Simulation summary

Crystal & Space group & Case & Theory & Remark & Highest optical phonon frequency at Γ [cm^-1] & observed \\
\hline
platinum beryllium silicide Pt$_{2}$BeSi & Fm$\bar{3}$m, cubic & constrained to the Pt$_{2}$BeGa lattice & SevenNet-0 (machine-learned potential) & without LO-TO splitting & 171 & - \\
ordered BiTe$_{0.5}$Se$_{0.5}$ & P3m1, trigonal & - & GFN1-xTB (tight binding) & without LO-TO splitting & 210 & - \\
zinc-blende ZnSe & F-43m & -3% biaxial strain in the (001) plane & Stillinger-Weber (force field) & without LO-TO splitting & 348 & unstrained ZnSe (zincblende, F-43m): highest zone-centre phonon = 207 cm⁻¹ (Raman scattering) \\
HfZr2TiO8 & C222 & -0.8% uniaxial strain along [001] & PET-OMat-S (machine-learned potential) & without LO-TO splitting & 794 & - \\
CoCu2 & P-3m1 & on the lattice of PtCu2 & PET-OMat-S (machine-learned potential) & without LO-TO splitting & 198 & - \\
ScInGaN3 & P-3m1 & - & DFT-PBE & without LO-TO splitting & 623 & - \\
niobium carbide NbC & P6$_{3}$/mmc, hexagonal & - & DFT-PBE & without LO-TO splitting & 591 & - \\
Nb$_{3}$CN$_{2}$ & C2/m, monoclinic & - & PET-MAD-S 1.6 (machine-learned potential) & without LO-TO splitting & 615 & - \\
intermetallic Au$_{3}$InSn$_{4}$ & P$\bar{3}$m1, trigonal & - & PET-MAD-S 1.6 (machine-learned potential) & without LO-TO splitting & 149 & - \\
Mg$_{2}$TiSiO$_{6}$ & R3, rhombohedral & - & DFT-PBE & without LO-TO splitting & 704 & - \\
alpha-Ti & P63/mmc & +1% biaxial strain in the (0001) plane, other dimensions held & DFT-PBEsol & without LO-TO splitting & 188 & - \\
altaite (PbTe) & - & [001] axis strained uniaxially by +1.5% & DFT-PBE & without LO-TO splitting & 27 & unstrained PbTe (rocksalt, Fm-3m): highest zone-centre phonon = 25.81 cm⁻¹ (single crystal, 100 K, inelastic neutron scattering) \\
ordered InP$_{0.5}$As$_{0.5}$ & P$\bar{4}$m2, tetragonal & - & DFT-PBE & without LO-TO splitting & 281 & - \\
intermetallic TaNiAl$_{2}$ & I4/mmm, tetragonal & - & PET-OMat-S (machine-learned potential) & without LO-TO splitting & 314 & - \\
barium aluminum tantalum oxide Ba$_{2}$AlTaO$_{6}$ & P4/mmm, tetragonal & biaxially strained by +1% in the (001) plane & DFT-PBEsol & without LO-TO splitting & 712 & - \\
ordered In$_{0.5}$Al$_{0.5}$Sb & Pmn2$_{1}$, orthorhombic & biaxially strained by +0.75% in the (100) plane & DFT-PBEsol & without LO-TO splitting & 299 & - \\